Simulation summary

With PET-MAD-S 1.6 (machine-learned potential), we obtain for SnIn$_{2}$Cu$_{2}$ in #164 a formation energy per atom of 0.06 eV per atom.
Calculations on TiZrSi$_{2}$ in #31 with PBEsol yield an incompressibility of 153 GPa.
With r2SCAN, we obtain for NaCl-type ScP an incompressibility of 102 GPa.
With PET-MAD-S 1.6+D3(BJ) (machine-learned potential), we obtain for TaAg$_{3}$Se$_{4}$ in #215 a longitudinal wave speed c$_{L}$ in a polycrystal of 2.406 km s⁻¹, a transverse acoustic velocity v$_{T}$ in polycrystalline form of 1.251 km s⁻¹ and a Debye temperature derived from elastic moduli of 135.2 K.
With HSE06+D3, we obtain for BiSeBr in #11 a mean atomic volume of 33.3 A^3/atom.
Calculations on Zr$_{3}$TaC$_{2}$N$_{2}$ in #187 with r2SCAN yield a mean atomic volume of 12.0 A^3/atom.
Calculations on AgRbCs$_{2}$F$_{4}$ in #71 with PBEsol0 (remark: doubtful: it includes the strain energy of another functional's geometry) yield an E$_{mix}$ (ref. Cs$_{3}$AgF$_{4}$ and Rb$_{3}$AgF$_{4}$, both Immm) of 17.48 meV/atom.
Calculations on Zr$_{2}$ScMgN in #123 with PET-MAD-S 1.6 (machine-learned potential) yield an incompressibility of 122 GPa.
Calculations on CaCsP in #129 (+1% biaxial strain in the (001) plane, other dimensions held) with r2SCAN yield a strain-induced change in total energy of 1.268 meV/atom and a mean biaxial stress (tension positive) of 0.571 GPa.
With PBEsol, we obtain for Hg$_{2}$Mg$_{2}$Ca in #139 a mean atomic volume of 24.3 A^3/atom.
Calculations on CdAg$_{2}$SiS$_{4}$ in #121 with r²SCAN+SOC yield a mean atomic volume of 22.3 A^3/atom.
With DD-r²SCANH, we obtain for Bi4O7 in P-1 (+1.5% biaxial strain in the (100) plane) a computed band gap of 2.61 eV. In experiments on unstrained Bi4O7 (P-1), the band gap is 1.82 eV (powder, UV-vis diffuse reflectance).
Calculations on Ac$_{2}$Cs$_{2}$SeS$_{3}$ in #6 with r2SCAN yield a lowest optical phonon frequency at Γ (imaginary shown as negative) of 40.90 cm^-1, an average ε$_{∞}$ of 4.199 and a static refractive index n(0) averaged over directions of 2.049.
Calculations on Cu$_{4}$As in #87 (+2.4% uniaxial strain along [110]) with PBEsol (remark: without LO-TO splitting) yield a highest Γ-point phonon frequency of 210 cm^-1.
With LDA, we obtain for rhombohedral FeBiO$_{3}$ in #161 (+1% biaxial strain in the (10-10) plane) a total magnetic moment per atom of 0.00 μ_B/atom. As measured, FeBiO3 (perovskite) has a saturation moment per atom of 0.01 μB (in a saturating field, 5 K, weak ferromagnetism of canted antiferromagnet, epitaxial film, SQUID magnetometry).
Calculations on In$_{2}$KF$_{7}$ in #65 with PBEsol yield a Debye temperature derived from elastic moduli of 322.6 K.
With r2SCAN, we obtain for SnNb$_{2}$ in #65 a crystal density of 8.858 g/cc, a mean NN distance of 2.895 angstrom, a lattice constant a of 4.456 angstrom, a b lattice parameter of 13.34 angstrom, a c-axis length of 3.841 angstrom and an average of the 12 shortest interatomic distances from the Nb site of 3.011 angstrom.
Calculations on half-Heusler IrTiAs with PBEsol yield an elastic stiffness coefficient c$_{44}$ of 81.65 GPa, an isotropic Poisson ratio (VRH) of 0.341, a longitudinal wave speed c$_{L}$ in a polycrystal of 5.163 km s⁻¹, a transverse acoustic velocity v$_{T}$ in polycrystalline form of 2.536 km s⁻¹ and a Debye temperature derived from elastic moduli of 330.4 K.
Calculations on La$_{2}$TeS in #166 with PBEsol yield an incompressibility of 73 GPa.
Calculations on Cu2ZnGeTe4 in I-4 (-1.5% biaxial strain in the (001) plane, other dimensions held) with r2SCAN (remark: without LO-TO splitting) yield a highest Γ-point phonon frequency of 223 cm^-1.
With r2SCAN, we obtain for Mo2O3 in R-3c (+0.5% uniaxial strain along [11-20]) a c-axis length of 16.77 angstrom, a crystal density of 7.604 g/cc, a mean NN distance of 2.049 angstrom, a shortest O–neighbor distance in the first coordination shell of 2.049 angstrom and a longest O bond length in the first coordination shell of 2.128 angstrom.
With PBEsol, we obtain for LiInSn2O6 in R3 a lowest optical phonon frequency at Γ (imaginary shown as negative) of 142.7 cm^-1, an average ε$_{∞}$ of 4.619, a static refractive index n(0) averaged over directions of 2.149 and a signed birefringence (n$_{ε}$ − n$_{ω}$) of -0.026.
Calculations on PbGe$_{2}$Te$_{3}$ in #8 (+1% biaxial strain in the (001) plane) with vdW-DF3-opt1 yield a computed band gap of 0.53 eV.
With M08-SO, we obtain for In$_{2}$Ba$_{3}$O$_{6}$ in #139 (+1% biaxial strain in the (110) plane) a computed minimum vertical band gap of 5.067 eV.
Calculations on CuAuIn2Te4 in I-4 with r2SCAN yield a crystal density of 6.534 g/cc, a mean NN distance of 2.666 angstrom, a lattice constant a of 6.331 angstrom, a c-axis length of 12.69 angstrom, a mean separation ⟨d⟩ between gold and its 4 closest neighbors of 2.741 angstrom and a mean separation ⟨d⟩ between copper and its 4 closest neighbors of 2.585 angstrom.
Calculations on CaLiN in #62 with LDA yield a mean atomic volume of 13.5 A^3/atom.
Calculations on Ta2Al in P-62m with r2SCAN yield a crystal density of 12.41 g/cc, a mean NN distance of 2.873 angstrom, a lattice constant a of 5.078 angstrom, a c-axis length of 4.659 angstrom and an average of the 12 shortest interatomic distances from the Ta site of 2.909 angstrom. In experiments on Ta2Al (P42/mnm), the density is 12.774 g/cm³ (X-ray).
Calculations on Zr$_{2}$La$_{2}$O$_{7}$ in #12 with r2SCAN yield a mean atomic volume of 18.2 A^3/atom. Experiment gives Zr2La2O7 (Fd-3m) a volume of 14.26 Å³/atom (diffraction).
Calculations on LaHfNbO6 in P-31c (+1% biaxial strain in the (0001) plane) with PBEsol yield a lowest optical phonon frequency at Γ (imaginary shown as negative) of 65.54 cm^-1, an average ε$_{∞}$ of 4.743, a static refractive index n(0) averaged over directions of 2.178 and a signed birefringence (n$_{ε}$ − n$_{ω}$) of -0.218.
With r2SCAN, we obtain for AgLi$_{2}$F$_{3}$ in #71 (remark: without LO-TO splitting) a highest Γ-point phonon frequency of 445 cm^-1.
Calculations on CaZnGeS4 in I-4 with vdW-DF-cx yield a reciprocal of the direction-averaged inverse hole effective mass of 0.699 m0.
Calculations on Cd$_{3}$Mg$_{2}$Se$_{3}$Te$_{2}$ in #160 (-2.4% uniaxial strain along [0001]) with SevenNet-0 (machine-learned potential) (remark: without LO-TO splitting) yield a highest Γ-point phonon frequency of 285 cm^-1.